DFT results

At the GGA-PBEsol level, DyRh₂PtB (dysprosium rhodium platinum boride) (space group No. 123) shows a formation energy from the elements of -0.80 eV per atom.
At the r²SCAN level, Li₂NiO₂ (lithium nickel oxide) (space group No. 164) shows a magnetization M of 0.40 Bohr magnetons per atom.
According to BEEF-vdW, Al₂B₂P₃As (space group No. 156) (+1.5% shear deformation between [0001] and [112̄0]) has an E_strained − E_unstrained of 0.530 meV per atom and a shear stress τ of 0.684 GPa.
At the r²SCAN level, the Li-Rh-Al compound LiRhAl₂ (space group No. 225) shows a crystal density of 5.053 g/cm³, a ⟨dNN⟩ of 2.595 Å, an a of 5.994 Å and a ⟨d⟩ from the Rh site to its 8 NNs of 2.595 Å. In experiments on LiRhAl2 (Fm-3m), a = 5.977 Å (diffraction).
At the PET-OMat-S (machine-learned potential) level, the Pd-Au-Cu compound Pd₂AuCu (space group No. 123) shows a cell volume per atom of 15.2 Å³ per atom.
According to GGA-PBEsol, LuSc₂InN (lutetium scandium indium nitride) (space group No. 123) has a formation energy from the elements of -1.17 eV per atom.
According to HSE12, MoC (molybdenum carbide) (space group No. 63) (at p = 4 GPa) has a lowest zone-center optical phonon frequency (negative if imaginary) of 137.7 cm⁻¹.
At the SOGGA11 level, Cs₂CaCd₂Te₄ (cesium calcium cadmium telluride) (space group No. 12) shows a cell volume per atom of 46.7 Å³ per atom.
According to PET-MAD-S 1.6 (machine-learned potential), RbIF (space group I4/mmm) has a formation energy from the elements of -2.02 eV per atom.
According to r²SCAN, AgInBr₂I₂ (space group No. 1) has a static dielectric constant ε0 of 5.8.
According to SevenNet-l3i5 (machine-learned potential), the Hf-Ru-Ni compound Hf₃Ru₂Ni (space group No. 123) has a VRH shear modulus G of 33.82 GPa, a VRH-averaged elastic modulus E of 95.53 GPa, a stiffness matrix element C11 of 234.8 GPa, a stiffness matrix element C12 of 149.6 GPa, a stiffness matrix element C13 of 155.4 GPa and a stiffness matrix element C33 of 248.3 GPa.
According to PET-OMat-S (machine-learned potential), PdPtNi₂Ge₂ (palladium platinum nickel germanide) (space group No. 99) has a K0 of 172 GPa.
At the r²SCAN level, Cs₂CaO₂ (cesium calcium oxide) (space group No. 164) shows a crystal density of 4.686 g/cm³, a ⟨dNN⟩ of 2.602 Å, an a of 3.715 Å, a cell length c of 10.02 Å and a ⟨d⟩ from the Cs site to its 3 NNs of 2.744 Å.
At the r²SCAN level, CuHg2BS4 (space group I-4) shows a direction-averaged hole mass mh (harmonic mean) of 0.249 m_e.
At the optB88-vdW level, Lu2TeS (space group R-3m) shows a cell volume per atom of 23.3 Å³ per atom.
According to DFT-LDA, rhombohedral Sb₂Te₃ (uniaxially strained by +1.6% along [11̄00]) (remark: doubtful: the gap is so narrow that the bands may be crossed or inverted) has a computed bandgap of 0.02 eV. Measurements on unstrained Sb2Te3 (rhombohedral tetradymite-type, R-3m) find a band gap of 0.26 eV (4.2 K, tunnelling spectroscopy).
At the PET-OMat-S (machine-learned potential) level, LaAlTe₂ (lanthanum aluminum telluride) (space group No. 6) shows a K0 of 47 GPa.
According to r²SCAN+D4, Cd₂InPN₄ (space group No. 31) (cell parameters taken from Mg₂InPN₄) (remark: without LO-TO splitting) has a maximum zone-center phonon frequency (no LO-TO splitting) of 1049 cm⁻¹.
At the HSE06+D3(BJ) level, Sn3Pt2S8Se2 (space group P3m1) (-1.5% uniaxial strain along [11-20]) shows a cell volume per atom of 20.4 Å³ per atom.
According to rVV10, CaTlSCl (space group No. 160) has a formation energy from the elements of -1.75 eV per atom.
At the AM05 level, Te (space group No. 148) shows a computed min. direct gap of 0.727 eV. Experimentally, Te (P3121) has a band gap of 0.32 eV (300 K, direct).
According to r²SCAN50, InAl₅P₄As₂ (space group No. 156) has a computed min. direct gap of 4.503 eV.
According to HSE, Ag₂HgGeS₃Te (space group No. 8) has a computed bandgap of 0.86 eV.
At the r²SCAN level, Cs4Pt2S2TeSe (space group Cm) (at 6 GPa) shows a maximum first-shell bond length around selenium of 2.470 Å and a (V − V0)/V0 of -13.78 %.